DFT-PBEsol run on cotunnite-type ThS2, (001) facet, 4.3 Å thick film finished: VBM depth below vacuum = 6.84 eV
RPBE run on orthorhombic Co2Mo3Si3 [Cmcm] finished: computed bandgap = 0.00 eV
DFT-PBE run on Ga2GeTe [R3m] (remark: doubtful: it includes the strain energy of another functional's geometry) finished: E_f = -0.13 eV atom⁻¹
SevenNet-l3i5+D3(BJ) (machine-learned potential) run on monoclinic Ag2Na3Cl5 [C2/m], (100) facet, 5.7 Å thick film finished: surface formation energy = 0.57 J/m^2
DFT-PBEsol run on monoclinic Ni3Pt2 [C2/m], (001) facet, 8.3 Å thick film finished: mean NN distance = 2.484 Å, film thickness t from the outermost nuclear positions = 7.122 Å, shortest interatomic distance = 2.462 Å
DFT (r2SCAN) run on fcc Rh finished: density of electronic states g(E) within roughly 0.2 eV on either side of the Fermi level = 1.279 states/eV per atom, average electron speed at the Fermi level = 6.238 10⁵ m/s
DFT-PBEsol run on rhombohedral ordered HgSe0.5Te0.5 [R3m], Al_Hg center (next to 1 Se and 3 Te), 1 of 14 replaced finished: ΔE_sub = -0.80 eV
DFT (r2SCAN) run on monoclinic ordered Sn0.25Ge0.375Si0.375 [Pm], neutral V_Sn center (site 1 of 2), supercell size: 32 atoms, reference: pure elements (remark: doubtful) finished: defect formation energy = 2.29 eV
DFT (LDA) run on trigonal Sn3Ag5Co4 [P3m1] finished: magnetization M = 0.32 μ_B/atom
DFT-PBEsol run on InAl3O6 [R3], Zn substituting for In, 1 in 4 finished: lattice parameter a = 4.942 Å, unit-cell parameter c = 13.29 Å, average bond length at the dopant site (6 nearest neighbors) = 2.124 Å, ΔV/V (per-atom volumes) = -1.123 %
DFT-PBEsol run on Cd2GaTaP4 [Pmm2], Ge substituting for Ga, 1 in 4 (remark: doubtful: the moment doesn't fit the electron count, so bands are partly filled on this k-mesh) finished: computed ε(lowest unoccupied) − ε(highest occupied) = 0.000 eV
LAK run on trigonal GeSi3C3Sn [P3m1] finished: density of electronic states g(E) within roughly 0.4 eV on either side of the Fermi level = 0.086 states/eV per atom
WC run on tetragonal MoGeSi [I4mm], (100) facet, 9.8 Å thick film finished: computed bandgap = 0.00 eV
MACE-MPA-0+D3(BJ) (machine-learned potential) run on cubic In4CdZnO8 [F-43m] finished: average volume per atom = 13.6 Å^3/atom
DFT-PBEsol run on monoclinic ordered Sn0.25Si0.75O2 [C2] finished: average volume per atom = 15.6 Å^3/atom
DFT-PBE run on monoclinic Al3GaSc2N6 [C2/m] finished: mass per unit volume = 4.630 g cm⁻³, mean NN distance = 2.087 Å, lattice parameter a = 5.216 Å, unit-cell parameter b = 9.046 Å, unit-cell parameter c = 5.228 Å, conventional unit cell angle β = 109.3 deg
PET-OMAD-S (machine-learned potential) run on trigonal ordered Sc0.5In0.5N [P3m1] finished: Voigt–Reuss–Hill shear modulus = 33.95 GPa, VRH-averaged elastic modulus E = 91.71 GPa, second-order elastic constant C11 = 223.6 GPa, second-order elastic constant C12 = 130.5 GPa, second-order elastic constant C13 = 113.1 GPa, second-order elastic constant C33 = 86.12 GPa
DFT-PBE run on MnBi, (10-10) film, about 11 Å thick finished: computed bandgap = 0.00 eV
PBE+D3(BJ) run on monoclinic Mo2WS4Se2 [Cm], 2D slab, 1L nanosheet finished: E_f = -0.77 eV atom⁻¹
hybrid DFT (HSE06) run on trigonal ordered Cd0.5Mg0.5Te [P3m1], neutral V_Te center (next to 3 Cd and 1 Mg), cell size N_atoms = 36 finished: computed largest eigenvalue gap in the neighborhood of the Fermi level = 2.119 eV, computed ε(lowest unoccupied) − ε(highest occupied) = 2.119 eV
DFT-PBE run on monoclinic BiCdS2Br [C2/m], As_S center (4-fold site), 1 of 12 replaced (remark: doubtful) finished: total magnetization of the cell = 0.108 Bohr magnetons, maximum spin magnetic moment on a single atom = 0.032 Bohr magnetons
DFT-PBEsol run on Pb5S3Se2 [R-3m], (11-20) surface, 4.2 Å film finished: electron affinity χ = 3.18 eV
SevenNet-0 (machine-learned potential) run on cubic Al [Fm-3m] finished: average volume per atom = 16.5 Å^3/atom [lab value: volume 16.41 Å³/atom (diffraction)]
DFT-PBEsol run on BaGe5 [Imma], (110) surface, 6.3 Å film finished: workfunction = 3.97 eV